PBEsol+DMFT run on hafnium niobium titanium nitride HfNbTi₂N₂ [Pm] finished: largest lasting magnetic moment of any d shell in the paramagnetic regime = 0.065 Bohr magnetons, maximum equal-time d-shell moment = 1.706 Bohr magnetons, m*/m_band = 1.125
MACE-MPA-0 (machine-learned potential) run on H₂K₂S [C2/c] finished: V/N = 23.6 Å^3/atom
PET-MAD-S 1.6 (machine-learned potential) run on TiNb₂Al₉ intermetallic [Fmmm] finished: bulk modulus B = 115 GPa
DFT (PBEsol) run on strontium vanadium oxide SrV₂O₆ [C2/m] (remark: doubtful) finished: electron band mass = 5.25 m_e
PET-OMat-S+D3(BJ) (machine-learned potential) run on ClNSr₂ [R3̄m] finished: V/N = 22.7 Å^3/atom; vs experiment: volume = 22.81 Å³/atom (diffraction)
r2SCAN meta-GGA run on F₂O₃Sr₂Ti [P4/nmm] finished: static dielectric constant ε_0 = 17.9
DFT (PBEsol) run on Cu₂HgSe₃SnTe [Cm], -1.5% biaxial strain parallel to (010), zero out-of-plane strain (remark: without LO-TO splitting) finished: ω_max(Γ) = 228 1/cm
DFT (PBEsol) run on Ag₃NbSeTe₃ [R3m], with the lattice vectors of K₃NbSeTe₃ (remark: without LO-TO splitting) finished: ω_max(Γ) = 359 1/cm
DFT (PBEsol) run on ordered Na₀.₇₅Li₀.₂₅HS [P1], with the lattice vectors of Na₃LiH₄Se₄ (remark: without LO-TO splitting) finished: ω_max(Γ) = 2565 1/cm
r2SCAN meta-GGA run on ordered BeZnSe₀.₅S₁.₅ [Cm] finished: static dielectric constant ε_0 = 8.1
HSE06 hybrid DFT run on O₃PdTe [P2₁/m], (001) biaxial strain, ε = +0.5% finished: theoretical electronic band gap = 2.11 eV
DFT (PBEsol) run on PtAu₂ intermetallic [C2/m], uniaxial [100] strain of +1.2% finished: near-Fermi-level density of states (DOS, window half-width ≈ 0.2 eV) = 0.498 states/eV per atom, strain energy E_s = 0.427 meV/atom, longitudinal stress in uniaxial tension (+) or compression (−) = 0.900 GPa
MACE-MPA-0 (machine-learned potential) run on sodium aluminum selenide NaAlSe₂ [C2], uniaxial strain ∥ [010]: +2.4%, transverse dimensions constant finished: strain energy E_s = 1.519 meV/atom, longitudinal stress in uniaxial tension (+) or compression (−) = 0.538 GPa
r²SCAN+SOC run on zirconium titanium niobium germanide Zr₂TiNbGe₂ [P4̄m2] finished: V/N = 18.4 Å^3/atom
TM run on BaSi2 [P6/mmm] finished: near-Fermi-level density of states (DOS, window half-width ≈ 0.2 eV) = 0.576 states/eV per atom, average v_F = 5.724 10⁵ m/s
rMS-RPBEl run on Ga2O3 [R-3], at 9 GPa finished: V/N = 9.9 Å^3/atom; vs experiment: Ga2O3 (C2/m) at ambient pressure: volume = 10.44 Å³/atom (273 K, diffraction)
PBEsol+D3(BJ) run on cubic Br₆Rb₂Te, with the lattice vectors of Cs₂TeBr₆ finished: reciprocal of the direction-averaged inverse hole effective mass = 1.174 m_e
DFT (PBEsol) run on delta-Al3Ni2 [P-3m1], -3% uniaxial strain along [11-20], other dimensions held finished: near-Fermi-level density of states (DOS, window half-width ≈ 0.2 eV) = 0.256 states/eV per atom, strain energy E_s = 10.32 meV/atom, longitudinal stress in uniaxial tension (+) or compression (−) = -8.378 GPa
DFT-LDA run on WMoRhPt [Pmmm] finished: lowest zone-centre optic mode frequency (negative when imaginary) = 112.0 1/cm
HSE06 hybrid DFT run on HRb₃Te [Pm3̄m] finished: calculated density = 3.583 g cm⁻³, mean nearest-neighbor separation = 3.048 Å, lattice constant a = 5.630 Å, average Rb-site bond length (2 nearest neighbors) = 2.815 Å
BEEF-vdW run on ordered NbGa₀.₅Al₁.₅ [R3̄m], pressurized to 3 GPa finished: V/N = 15.5 Å^3/atom
DFT (PBEsol) run on indium rhodium nickel carbide InRh₂NiC [P4/mmm] finished: C33 = 326.5 GPa, C44 = 42.62 GPa, Poisson's ratio (Hill) = 0.366, isotropic aggregate V_P = 5.615 km s⁻¹, S-wave velocity of the polycrystalline material = 2.582 km s⁻¹, Debye temperature Θ_D from the average sound velocity = 371.2 K
SOGGA11 run on Al7P6Sb [R3m] (remark: doubtful: it includes the strain energy of another functional's geometry) finished: formation energy from the elements = -0.66 eV/atom
DFT (PBEsol) run on hafnium niobium phosphide HfNb₃P₄ [Pm3̄m] finished: V/N = 16.2 Å^3/atom